Task: estimate the PBE result for SrGeCrNbO6 (F-43m, cubic).
Answer: D_calc 5.448 g/cm3, average nearest-neighbor distance ⟨d_NN⟩ 2.125 Å, a-axis length 7.879 Å and ⟨d⟩ from the Ge site to its 12 NNs 2.786 Å

Q: What does r²SCAN give for Sc2GeSiO7 (Cm, monoclinic)?
A: The D_calc is 3.817 g/cm3, the average nearest-neighbor distance ⟨d_NN⟩ is 1.746 Å, the a-axis length is 6.527 Å, the cell length b is 8.599 Å, the c-axis length is 4.809 Å and the lattice parameter β (conventional cell) is 102.7 °.

When TiGe (orthorhombic, Pmm2) is measured, the density is 5.86 g/cm³.
Task: estimate the PBE result for TiGe (P63/mmc).
Answer: D_calc 4.617 g/cm3, average nearest-neighbor distance ⟨d_NN⟩ 2.531 Å, a-axis length 4.446 Å, c-axis length 5.063 Å and ⟨d⟩ from the Ti site to its 4 NNs 2.549 Å

When LaIr3B2 (P6/mmm) is measured, a = 5.546, c = 3.115 Å (300 K, powder XRD).
Q: What does PBEsol give for LaIr3B2 (P6/mmm, hexagonal)?
A: The D_calc is 14.93 g/cm3, the average nearest-neighbor distance ⟨d_NN⟩ is 2.365 Å, the a-axis length is 5.542 Å, the c-axis length is 3.083 Å and the ⟨d⟩ from the La site to its 20 NNs is 3.171 Å.

Task: estimate the PBEsol result for Ni7Pd (Fm-3m, cubic).
Answer: D_calc 9.769 g/cm3, average nearest-neighbor distance ⟨d_NN⟩ 2.496 Å, a-axis length 7.059 Å and ⟨d⟩ from the Pd site to its 12 NNs 2.496 Å

Q: What does PBE give for In2GaSbN4 (Cm, monoclinic)?
A: The D_calc is 6.375 g/cm3, the average nearest-neighbor distance ⟨d_NN⟩ is 2.072 Å, the a-axis length is 13.20 Å, the cell length b is 3.430 Å, the c-axis length is 5.966 Å and the lattice parameter β (conventional cell) is 113.0 °.

Task: estimate the PBE+D3(BJ) result for TiReSSe3 (P3m1).
Answer: D_calc 7.077 g/cm3, average nearest-neighbor distance ⟨d_NN⟩ 2.488 Å, a-axis length 3.359 Å, c-axis length 12.08 Å and ⟨d⟩ from the Ti site to its 6 NNs 2.537 Å

Q: What does PBEsol give for Ge2Sn9C (P3m1, trigonal)?
A: The D_calc is 5.741 g/cm3, the average nearest-neighbor distance ⟨d_NN⟩ is 2.589 Å, the a-axis length is 4.344 Å, the c-axis length is 21.69 Å and the average distance from the Sn site to its first coordination shell is 2.711 Å.

Task: estimate the PBEsol result for V2SeTe (P-6m2, hexagonal) (remark: not the ground state).
Answer: D_calc 6.884 g/cm3, average nearest-neighbor distance ⟨d_NN⟩ 2.608 Å, a-axis length 3.787 Å, c-axis length 5.991 Å and ⟨d⟩ from the Te site to its 6 NNs 2.745 Å

Experimentally, Al (Fm-3m) has a density of 2.7 g/cm³ (cast).
Q: What does PBE give for hcp Al (P63/mmc, hexagonal)?
A: The D_calc is 2.695 g/cm3, the average nearest-neighbor distance ⟨d_NN⟩ is 2.839 Å, the a-axis length is 2.839 Å, the c-axis length is 4.765 Å and the closest interatomic contact involving aluminum is 2.839 Å.

Q: What does PBEsol give for Zn3HgS3Se (Pm, monoclinic)?
A: The D_calc is 5.539 g/cm3, the average nearest-neighbor distance ⟨d_NN⟩ is 2.371 Å, the a-axis length is 6.454 Å, the cell length b is 3.890 Å, the c-axis length is 6.829 Å and the lattice parameter β (conventional cell) is 90.44 °.

Q: What does PBEsol give for Ni2OSe (R-3m, rhombohedral)?
A: The D_calc is 7.759 g/cm3, the average nearest-neighbor distance ⟨d_NN⟩ is 2.194 Å, the a-axis length is 3.164 Å, the c-axis length is 15.73 Å and the ⟨d⟩ from the Ni site to its 6 NNs is 2.255 Å.

Task: estimate the r²SCAN result for Hf3TiO8 (P2/m).
Answer: D_calc 8.268 g/cm3, average nearest-neighbor distance ⟨d_NN⟩ 2.029 Å, a-axis length 4.755 Å, cell length b 3.157 Å, c-axis length 9.517 Å and lattice parameter β (conventional cell) 90.33 °

Task: estimate the PBE result for NaLiCl2 (P4/mmm, tetragonal).
Answer: D_calc 2.063 g/cm3, average nearest-neighbor distance ⟨d_NN⟩ 2.726 Å, a-axis length 3.858 Å, c-axis length 5.452 Å and ⟨d⟩ from the Li site to its 6 NNs 2.727 Å

Q: What does r²SCAN give for Na4Br3Cl (Pm-3m, cubic) (-1% biaxial strain in the (001) plane)?
A: The D_calc is 3.095 g/cm3, the average nearest-neighbor distance ⟨d_NN⟩ is 2.898 Å, the smallest first-neighbour distance of chlorine is 2.898 Å and the longest Cl–X distance (X = first-shell neighbor) is 2.933 Å.

As measured, Bi (trigonal, R-3m) has a density of 9.75 g/cm³ (298 K).
Q: What does r²SCAN give for simple cubic Bi (Pm-3m)?
A: The D_calc is 10.05 g/cm3, the average nearest-neighbor distance ⟨d_NN⟩ is 3.256 Å, the a-axis length is 3.256 Å and the ⟨d⟩ from the Bi site to its 6 NNs is 3.256 Å.